crystal & symmetry & system & measured & method & remark & result \\
\hline
ordered CdSe0.75Te0.25 & P3m1, no. 156 & - & - & Stillinger-Weber (force field) & - & volume 29.2 Å³ per atom \\
BaSrZr2O6 & P4/mmm & at 1.5 GPa & - & rigid-ion Morse (force field) & - & volume 14.5 Å³ per atom \\
tetragonal chalcocite (Cu2S) & - & ε_[110] = -0.5%, uniaxial & unstrained Cu2S (chalcocite, P21/c): hole mass 1.5 m_e (approximate) & r2SCAN+D3(BJ)-ATM & doubtful & hole mass (harmonic mean over directions) 0.995 m_e \\
Cd2CuTi & P4/mmm, no. 123 & under 16 GPa & - & DFT (PBEsol) & doubtful & density 9.197 g/cm³ \\
TiNbN2 & P4/mmm, no. 123 & ε_[001] = -0.5%, uniaxial & - & DFT (PBEsol) & - & volume 9.9 Å³ per atom \\
LaCuOTe & P4/nmm & - & - & DFT (PBE) & - & volume 20.7 Å³ per atom \\
w-BN & P63mc & +2% biaxial strain in the (0001) plane & unstrained BN (F-43m): volume 5.91 Å³/atom (diffraction) & PET-MAD-S 1.6 (machine-learned potential) & - & volume 6.1 Å³ per atom \\
ordered Ba0.5Ca0.5ZrO3 & Pmm2, no. 25 & - & - & MACE-MPA-0 (machine-learned potential) & without LO-TO splitting & highest zone-center phonon 731 cm⁻¹ \\
ordered Sn0.25Si0.75O2 & Pmm2, no. 25 & - & - & SevenNet-l3i5+D3(BJ) (machine-learned potential) & - & formation energy -2.34 eV per atom \\
SnHgSeTe & Pmm2, no. 25 & ε_[001] = -2%, uniaxial & - & r2SCAN meta-GGA & - & volume 28.8 Å³ per atom \\
Sc3BSn & Pm-3m & - & - & DFT-LDA & without LO-TO splitting & highest zone-center phonon 483 cm⁻¹ \\
Pb3GeSSe2Te & - & atomically thin sheet, uniaxially strained by +1.5% along a shortest lattice vector, transverse dimensions unchanged & - & GLLB-SC & - & electron effective mass 0.18 electron masses \\
B2NP & P-6m2 & - & - & DFT-LDA & - & calculated smallest direct gap 0.378 eV \\
tetragonal Mn2Sb & - & - & a = 4.08, c = 6.56 Å (Cu2Sb type), density 7 g/cm³ (tetragonal, 298 K) & DFT (PBE) & - & lattice constant a 3.904 Å; lattice constant c 6.516 Å; density 7.746 g/cm³; mean distance to the nearest neighbour 2.686 Å; shortest distance from Sb to its first shell of neighbours 2.756 Å; longest distance from Sb to its first shell of neighbours 2.776 Å \\
BiAlSe3 & R3c, no. 161 & - & - & PBE+D3(BJ) & - & formation energy -0.52 eV per atom \\
ordered Hf0.5Ti0.5S2 & P2/m, no. 10 & - & - & PET-MAD-S 1.6+D3(BJ) (machine-learned potential) & - & formation energy -1.74 eV per atom \\